Computed values

## LiY7SnSi7 [Pmmn, orthorhombic]
r2SCAN results
volume per atom: 21.9 Å3/atom

## Sr3Sc4O9 [R3, rhombohedral]
HSE06 results
formation enthalpy: -3.37 eV atom⁻¹

## BeO [P63mc]
r2SCAN results
volume per atom: 6.9 Å3/atom
measured: BeO (P42/mnm): volume 6.97 Å³/atom (diffraction)

## MgScInSe4 [Imma, orthorhombic]
HSE06 results
calculated minimum direct band gap: 1.65 eV